DFT results

With r2SCAN+SOC, we obtain for Li$_{2}$Tl$_{2}$SiS$_{6}$ (Cc, No. 9) an electron effective mass m* of 0.37 mₑ.
Calculations on the Ti-Mo-Fe compound Ti$_{5}$MoFe$_{6}$ (Immm, No. 71) (+1.2% uniaxial strain along [100]) with SevenNet-0 (machine-learned potential) (remark: doubtful: it relaxed to a cell whose proportions differ from the given one's by over 8%) yield a volume of 13.2 Å³ per atom.
Calculations on WTiSSe3 (C2/m) with r2SCAN+D3(BJ) yield a ΔE$_{f}$ of -0.89 eV atom⁻¹.
With PET-OMAD-S (machine-learned potential), we obtain for Si$_{5}$NbAl$_{2}$C$_{4}$ (P3m1, No. 156) (remark: without LO-TO splitting) an ω$_{max}$(Γ) of 707 1/cm.
With PBEsol+DMFT, we obtain for the Zr-Ir-Co compound ZrIrCo (Imma, No. 74) a largest long-lived d-shell local moment in the paramagnetic state of 0.318 μB, a largest instantaneous d-electron local moment of 1.514 μB and a mass enhancement factor of 1.304.
Calculations on Sr$_{3}$MnBi$_{2}$O$_{9}$ (strontium manganese bismuth oxide) (P$\bar{3}$m1, No. 164) with HSEsol yield a density of states N(E) averaged over approximately E$_{F}$ ± 0.4 eV of 0.068 states/eV per atom, a spin polarization P close to the Fermi level of 10.93 % and a maximum site-projected spin moment of 3.026 μB.
With PBEsol, we obtain for B19 TiAu a density of states N(E) averaged over approximately E$_{F}$ ± 0.2 eV of 0.977 states/eV per atom, an average Fermi velocity of 3.149 10⁵ m/s, a spin polarization P close to the Fermi level of 7.56 % and a maximum site-projected spin moment of 0.411 μB. As measured, TiAu (Pmma) has an ordered moment of 0.15 μB (orthorhombic Pmma, for Ti, neutron diffraction).
Calculations on the Ti-Zn-Sn compound Ti$_{6}$ZnSn (P4/mmm, No. 123) (-0.75% biaxial strain in the (001) plane) with SOGGA yield a density of states N(E) averaged over approximately E$_{F}$ ± 0.2 eV of 1.051 states/eV per atom.
With HSE06, we obtain for LaLuAl$_{2}$O$_{6}$ (lanthanum lutetium aluminum oxide) (P4/mmm, No. 123) (at 3 GPa) a volume strain ε$_{V}$ of -1.344 %.
Calculations on Pd2Pt3Ni2 (I4mm) with PET-OMat-S (machine-learned potential) yield a volume of 14.2 Å³ per atom.
With PBEsol, we obtain for In$_{7}$PN$_{4}$Sb$_{2}$ (R3m, No. 160) a volume of 20.8 Å³ per atom.
With r2SCAN+D3(BJ), we obtain for TiPt2S3Se3 (P3m1) a ΔE$_{f}$ of -0.78 eV atom⁻¹.
With HSE06+D3(BJ), we obtain for CH3Cl3Sn (Pnma) (at 4 GPa) a computed E$_{g}$^dir of 4.919 eV.
With MACE-MPA-0 (machine-learned potential), we obtain for TlNiAlF$_{6}$ (thallium nickel aluminum fluoride) (P312, No. 149) (+1.2% biaxial strain in the (0001) plane) an elastic strain energy of 1.619 meV atom⁻¹ and a direction-averaged in-plane stress σ$_{ip}$ (positive for tension) of 1.327 GPa.
With SOGGA, we obtain for Na2ZnSnSe4 (Fmm2) (remark: doubtful) a harmonic mean of the directional hole effective masses of 0.639 mₑ.
Calculations on Ta$_{2}$WGe$_{2}$ (tantalum tungsten germanide) (P4/mbm, No. 127) with HSEsol yield a volume of 15.7 Å³ per atom.
Calculations on the Ba-Zn-Cd compound BaZnCd$_{6}$ (P4/mmm, No. 123) (+1% biaxial strain in the (110) plane) with PBEsol yield a volume of 24.8 Å³ per atom.
Calculations on the In-Zr-Cu compound InZrCu$_{4}$ (F$\bar{4}$3m, No. 216) with revTPSS yield a density of states N(E) averaged over approximately E$_{F}$ ± 0.2 eV of 0.625 states/eV per atom.
Calculations on Sc3Al (Pm-3m) with LDA yield an elastic constant C$_{44}$ of 54.55 GPa, a Poisson's ratio (Voigt–Reuss–Hill average) of 0.229, an aggregate compressional wave velocity V$_{P}$ of 6.221 km/s, a speed of sound (shear waves, polycrystal) of 3.687 km/s and an elastic Debye temperature θ$_{D}$ of 447.2 K.
Calculations on KLaTi2O6 (Amm2) (started as Cm) with MACE-MPA-0 (machine-learned potential) yield a ΔE$_{f}$ of -3.20 eV atom⁻¹.
Calculations on Mg$_{2}$Zn$_{3}$Se$_{3}$Te$_{2}$ (Cm, No. 8) with PET-OMAD-S+D3(BJ) (machine-learned potential) yield a K$_{0}$ of 54 GPa.
Calculations on the Li-Nb-Rh-Tl compound LiNbRhTl (F$\bar{4}$3m, No. 216) with vdW-DF-C09 yield a harmonic mean of the directional hole effective masses of 0.302 mₑ, a polycrystalline shear modulus in the Voigt-Reuss-Hill approximation of 52.80 GPa, a modulus of elasticity (Hill average) of 141.2 GPa, an elastic constant C$_{11}$ of 196.1 GPa and an elastic constant C$_{12}$ of 118.8 GPa.
Calculations on In4AlN3As2 (Cm) (+2% uniaxial strain along [010], other dimensions held) with HSE06 yield a computed energy gap of 0.00 eV.
With HSE06, we obtain for Cu$_{2}$SnTe$_{3}$ (copper tin telluride) (Imm2, No. 44) (+0.5% biaxial strain in the (010) plane) an elastic strain energy of 0.436 meV atom⁻¹ and a direction-averaged in-plane stress σ$_{ip}$ (positive for tension) of 0.473 GPa.